Computed values

| Compound | Space group | Case | Functional | Remark | Result | measured |
|---|---|---|---|---|---|---|
| Au2Ni7 | P-31m, trigonal | - | EAM (force field) | - | volume per atom 12.3 A^3/atom | - |
| Ni4Ta3 | I4/mmm, tetragonal | -2% uniaxial strain along [100] | r²SCAN | - | density of electronic states g(E) within roughly 0.2 eV on either side of the Fermi level 0.469 states/eV per atom; strain energy 2.763 meV per atom; axial stress under uniaxial loading (tensile positive) -3.111 GPa | - |
| FeI4 | I-42m, tetragonal | - | rVV10 | - | volume per atom 37.5 A^3/atom | - |
| Mg2S4Sn | Cmc2_1, orthorhombic | - | HSE | - | theoretical Eg 1.58 eV | Mg2S4Sn (orthorhombic, Pnma): band gap = 2.05 eV (approximate) |
| PbRh2Sn3 | Fmm2, orthorhombic | - | r²SCAN | - | K0 113 GPa | - |
| MgPb4SSe4 | I4/m, tetragonal | - | LDA | - | average electron effective mass 0.20 m0 | - |
| Al8Fe4La | I4/mmm, tetragonal | - | r2SCAN+rVV10 | - | magnetic moment per atom 0.57 μB/atom | - |
| Ta2WMoCo8 | P3m1 | - | optB88-vdW | doubtful: it includes the strain energy of another functional's geometry | formation energy from the elements -0.11 eV atom⁻¹ | - |
| ScHfNO2 | I212121 | +1% biaxial strain in the (001) plane | mBJ | - | average electron effective mass 0.89 m0 | - |
| LuNiO3 | Pnma | - | r²SCAN | - | density of electronic states g(E) within roughly 0.4 eV on either side of the Fermi level 0.136 states/eV per atom; near-EF spin polarization 98.85 %; largest single-site spin moment (m_max) 0.958 μ_B | ordered moment = 1.4 μB (for Ni, the larger of two Ni sites' moments, at 2 K, by neutron diffraction, on a powder) |
| Ga3PdSr2 | Fmmm, orthorhombic | - | rMS-RPBEl | - | density of electronic states g(E) within roughly 0.4 eV on either side of the Fermi level 0.626 states/eV per atom | - |
| AlAsCo2Ta2 | Pmn2_1, orthorhombic | - | GGA-PBEsol | - | volume per atom 15.2 A^3/atom | - |
| Sc2ZnSb4 | P-4m2 | -0.8% biaxial strain in the (001) plane | GGA-PBEsol | doubtful: the k-mesh, or the interpolation on it, may be too coarse | density of electronic states g(E) within roughly 0.2 eV on either side of the Fermi level 0.333 states/eV per atom | - |
| Cr2Fe5Pd3 | P2/m | +3.38% shear strain between [001] and [010] | PBEsol+DMFT | - | theoretical Eg 0.00 eV | - |
| IIn2LiS3 | Cm, monoclinic | - | PET-OMAD-S (machine-learned potential) | - | isotropic shear modulus μ (Hill approximation) 12.76 GPa; Hill-averaged Young's modulus 32.60 GPa; Hill-averaged Poisson ratio 0.277; aggregate compressional wave velocity VP 3.173 km s⁻¹; transverse acoustic velocity vT in polycrystalline form 1.762 km s⁻¹; θD^el 195.9 K | - |
| Ag2Al5Ti | I4/mmm, tetragonal | on the lattice of TiCo2Al5 | r²SCAN | - | elastic constant C33 259.0 GPa; elastic constant C44 140.8 GPa; Hill-averaged Poisson ratio 0.323; aggregate compressional wave velocity VP 7.413 km s⁻¹; transverse acoustic velocity vT in polycrystalline form 3.788 km s⁻¹; θD^el 530.4 K | - |